DFT (r2SCAN) predicts that orthorhombic copper germanide CuGe (Immm) has an average volume per atom of 15 A^3/atom.

PET-OMAD-S (machine-learned potential) predicts that monoclinic Zr₂Cu₄Te₅S (Cm) has an average volume per atom of 23 A^3/atom.

rev-vdW-DF2 predicts that HfZr4Se5Te5 (P3m1) (+3% uniaxial strain along [1-100]) has an average volume per atom of 28 A^3/atom.

rev-vdW-DF2 predicts that MgAl2SnO6 (P-3m1) has an average volume per atom of 11 A^3/atom.

DFT (r2SCAN) gives monoclinic intermetallic Au₈Zn₂Al (C2/m) (-3% equibiaxial strain in (100)) an average volume per atom of 17 A^3/atom.

GAM predicts that tetragonal cesium uranium sulfide Cs₂US₄ (I4/mmm) has an average volume per atom of 35 A^3/atom.

r2SCAN+D3(BJ) predicts that monoclinic C₂As₂F₁₂N₂Te₄ (P2₁/c) (under an applied pressure of 0.5 GPa) has an average volume per atom of 18 A^3/atom.

PET-MAD-S 1.6 (machine-learned potential) predicts that hexagonal yttrium ruthenium gallium germanide Y₃RuGa₃Ge₂ (P-62m) has an average volume per atom of 20 A^3/atom.

SevenNet-l3i5 (machine-learned potential) predicts that trigonal magnesium cadmium zinc selenide MgCdZn₄Se₆ (P3m1) has an average volume per atom of 25 A^3/atom.

AM05 predicts that SrRu2O6 (P-31m) has an average volume per atom of 14 A^3/atom.

WC predicts that Zn2InSb2 (I4/mmm) (+2.4% biaxial strain in the (110) plane) has an average volume per atom of 24 A^3/atom.

Experiment gives SeO2 (P42/mbc) a volume of 14.75 Å³/atom (286 K, diffraction). CHGNet 0.3.0+D3(BJ) (machine-learned potential) predicts that orthorhombic SeO₂ (P2₁2₁2₁) has an average volume per atom of 15 A^3/atom.

DFT-PBEsol gives orthorhombic intermetallic Pt₃AgCu₄ (Pmm2) (-1% uniaxial deformation along [010]) an average volume per atom of 13 A^3/atom.

In experiments on unstrained TlFeSe2 (C2/m), the volume is 25.75 Å³/atom (diffraction). MACE-MPA-0 (machine-learned potential) predicts that monoclinic thallium iron selenide TlFeSe₂ (C2/m) (-3% uniaxial deformation along [010]) (remark: not the ground state) has an average volume per atom of 25 A^3/atom.

DFT (r2SCAN) gives hexagonal calcium mercury germanide CaHgGe (P6₃/mmc) an average volume per atom of 24 A^3/atom.

PET-OMAD-S (machine-learned potential) predicts that PbTiGeO5 (C2/c) (at 16 GPa) has an average volume per atom of 12 A^3/atom.

HSEsol predicts that tetragonal intermetallic WPt₄Ag₃ (I4/mmm) has an average volume per atom of 16 A^3/atom.

MACE-MPA-0 (machine-learned potential) gives trigonal PbGe₈Si₃ (P3m1) an average volume per atom of 24 A^3/atom.

Experimentally, Fe3Si (Fm-3m) has a volume of 11.34 Å³/atom (diffraction). PET-OMat-S (machine-learned potential) predicts that D03 Fe₃Si has an average volume per atom of 11 A^3/atom.

DFT (r2SCAN) predicts that cubic Rh₄Ti₄Sb₃As (P-43m) has an average volume per atom of 18 A^3/atom.

Tersoff (force field) gives GeSi5 (P3m1) (-1.2% uniaxial strain along [11-20]) an average volume per atom of 20 A^3/atom.

EAM (force field) gives tetragonal intermetallic Co₄PtPd₄ (I4/mmm) an average volume per atom of 13 A^3/atom.

MACE-MPA-0 (machine-learned potential) gives rhombohedral Sn₄SiGe₃ (R3m) (-1.5% uniaxial deformation along [0001]) an average volume per atom of 28 A^3/atom.

As measured, unstrained C13H6Cl2N3O2 (P21/c) has a volume of 12.42 Å³/atom (293 K, diffraction). HSE06+D3 predicts that monoclinic C₁₃H₆Cl₂N₃O₂ (P2₁/c) (-1.5% equibiaxial strain in (001)) has an average volume per atom of 12 A^3/atom.

r2SCAN+D3(BJ) gives 1T-HfTe₂ (+0.8% uniaxial deformation along [11-20]) an average volume per atom of 31 A^3/atom.

DFT-PBEsol gives orthorhombic intermetallic CaRhInSn (Cmc2₁) (under an applied pressure of 2 GPa) an average volume per atom of 21 A^3/atom.

DFT-PBEsol gives monoclinic Ag₆AsPSe₈ (Pm) an average volume per atom of 24 A^3/atom.

DFT (r2SCAN) predicts that tetragonal intermetallic MgHfRh₄Zn₂ (P4/mmm) (33% unlike-species pairs, P4/mmm ordering) has an average volume per atom of 15 A^3/atom.

DFT (r2SCAN) gives rhombohedral intermetallic Ca₄CdSn₂ (R-3m) an average volume per atom of 31 A^3/atom.

GFN1-xTB (tight binding) gives tetragonal intermetallic WIr₈ (I4/mmm) an average volume per atom of 15 A^3/atom.

hybrid DFT (HSE06) gives tetragonal hafnium cobalt germanide HfCoGe₂ (P4/nmm) an average volume per atom of 16 A^3/atom.

SOGGA predicts that La6Co2Pd (P-31m) has an average volume per atom of 30 A^3/atom.